DFT-r2SCAN run on CoMnCr₂Te₆ [P3̄1m] finished: V/N = 25.3 Å3/atom
DFT-r2SCAN run on manganese disilicide [I4/mmm] finished: computed band-gap energy = 0.00 eV
r²SCAN+rVV10 run on CoTiMoS₆ [Pm] finished: formation energy per atom = -0.95 eV per atom
r²SCAN+rVV10 run on stannite Cu₂ZnSiTe₄ finished: V/N = 26.2 Å3/atom
r²SCAN+rVV10 run on Bi2RuO7 [P4mm] finished: total magnetic moment per atom = 0.00 Bohr magnetons per atom
DFT-HSE06 run on La2MoO6 [I-42m] finished: computed smallest direct band-gap energy E_g,dir = 5.15 eV, computed E_gap with SO coupling = 5.00 eV [experiment: band gap = 3.65 eV (powder, absorption edge from reflection spectrum)]
DFT-r2SCAN run on WCoB [Pnma], (013) slab, non-spin-polarized finished: surface energy per unit area = 3.72 J/m^2
r²SCAN+DMFT at 600 K with a fixed double counting, paramagnetic run on Mn₃B₄ [Immm], double counting: fixed, bands: r2scan, kelvin: 600 finished: PM-state E_gap (DMFT) = 0.0 eV, DMFT local moment m_loc on long timescales = 1.34 Bohr magnetons, instantaneous on-site magnetic moment m_inst (DMFT) = 2.27 Bohr magnetons [experiment: Mn3B4 (Immm): band gap = 0 eV (metallic, no gap)]